DFT results

[DFT (PBEsol)] monoclinic Mg2CdO3 in Cc: ΔH_f = -2.09 eV atom⁻¹
[r2SCAN meta-GGA] pyrochlore lutetium stannate: ΔH_f = -2.83 eV atom⁻¹
[vdW-DF-cx] trigonal ScInW2O8 in P-3m1 (remark: doubtful: it includes the strain energy of another functional's geometry): ΔH_f = -2.41 eV atom⁻¹
[r²SCAN+D3(BJ)] rhombohedral Ga7Te10 in R32 (remark: doubtful: it includes the strain energy of another functional's geometry): ΔH_f = -0.40 eV atom⁻¹ [lab value: formation enthalpy = -958 kJ/mol, or -0.584 eV per atom (relying on a tabulated enthalpy of Ga₂Te₃, at 298 K, by the electromotive force method)]
[r2SCAN meta-GGA] monoclinic MgCd3S3Se in Cm: ΔH_f = -1.00 eV atom⁻¹
[SCAN+rVV10] monoclinic HfZr3Mo4Si4 in Pm (remark: doubtful: it includes the strain energy of another functional's geometry): ΔH_f = -0.74 eV atom⁻¹
[HSE06+D3(BJ)] monoclinic Hf2ZrTaSe8 in Pm, two-dimensional structure, number of layers: 1 (remark: doubtful: it includes the strain energy of another functional's geometry): ΔH_f = -1.18 eV atom⁻¹
[mBEEF] orthorhombic Nb3CoRu2Si3 in Amm2 (remark: doubtful: it includes the strain energy of another functional's geometry): ΔH_f = -0.62 eV atom⁻¹
[HSE06+D3(BJ)] HfZrTaTe2Se4 in Cm: ΔH_f = -1.11 eV atom⁻¹
[HSE06 hybrid DFT] triclinic Ba4Cu4TeSSe4 in P-1: ΔH_f = -1.31 eV atom⁻¹
[PET-MAD-S 1.6 (machine-learned potential)] hexagonal Ga2AlSb3 in P6_3mc: ΔH_f = -0.23 eV atom⁻¹
[DFT (PBEsol)] triclinic TlHgInBr5Cl in P1: ΔH_f = -0.85 eV atom⁻¹
[DFT (PBEsol)] cubic BeZn3Te4 in P-43m: ΔH_f = -0.38 eV atom⁻¹
[DFT-LDA] Ba2CaScTi2O9 in P-3m1: ΔH_f = -3.43 eV atom⁻¹
[r²SCAN+SOC] monoclinic Hf5CN4 in C2/m (remark: doubtful: it includes the strain energy of another functional's geometry): ΔH_f = -1.77 eV atom⁻¹
[r2SCAN meta-GGA] trigonal Sc2GaF9 in P-3m1: ΔH_f = -3.81 eV atom⁻¹
[DFT (PBEsol)] rhombohedral Pb2CdSn2S5 in R-3m: ΔH_f = -0.51 eV atom⁻¹
[DFT (PBEsol)] W4Mn in I4/m: ΔH_f = 0.11 eV atom⁻¹
[PET-OMAD-S (machine-learned potential)] orthorhombic Sn2PbCdTe4 in Cmmm: ΔH_f = -0.31 eV atom⁻¹
[DFT (PBEsol)] orthorhombic CsRb2Mg12As9 in Cmmm: ΔH_f = -0.64 eV atom⁻¹
[r²SCAN+D3(BJ)-ATM] orthorhombic Ag2GeSSe2 in Cmc2_1: ΔH_f = -0.25 eV atom⁻¹
[r²SCAN+D3(BJ)] hexagonal aluminum diboride (AlB2) in P6/mmm (remark: doubtful: it includes the strain energy of another functional's geometry): ΔH_f = -0.06 eV atom⁻¹ [lab value: formation enthalpy = -67 kJ/mol (hexagonal)]
[HSE06 hybrid DFT] monoclinic Cu3Pd5Sn3 in Cm: ΔH_f = -0.48 eV atom⁻¹
[MACE-MPA-0 (machine-learned potential)] tetragonal In2GaP2As in I-4m2: ΔH_f = -0.27 eV atom⁻¹
[vdW-DF-cx] rhombohedral SrTl2O2 in R-3m: ΔH_f = -1.69 eV atom⁻¹
[HSE06 hybrid DFT] orthorhombic ordered HfAl0.5Ga2.5 in Cmmm (remark: doubtful: it includes the strain energy of another functional's geometry): ΔH_f = -0.42 eV atom⁻¹
[DFT (PBEsol)] triclinic W2OsTe4 in P-1: ΔH_f = -0.10 eV atom⁻¹
[PET-OMat-S (machine-learned potential)] orthorhombic CaSn2Te3 in Immm: ΔH_f = -0.73 eV atom⁻¹
[MACE-MPA-0 (machine-learned potential)] tetragonal SrAg2Bi2 in P4/nmm: ΔH_f = -0.36 eV atom⁻¹
[HSE06 hybrid DFT] Sn6SiO8 in F-43m (remark: doubtful: it includes the strain energy of another functional's geometry): ΔH_f = -1.59 eV atom⁻¹
[vdW-DF-cx] trigonal MnFe2Ni in P3m1 (remark: doubtful: it includes the strain energy of another functional's geometry): ΔH_f = 0.27 eV atom⁻¹
[HSE06 hybrid DFT] rhombohedral Sc3In2Al3N8 in R3m: ΔH_f = -1.10 eV atom⁻¹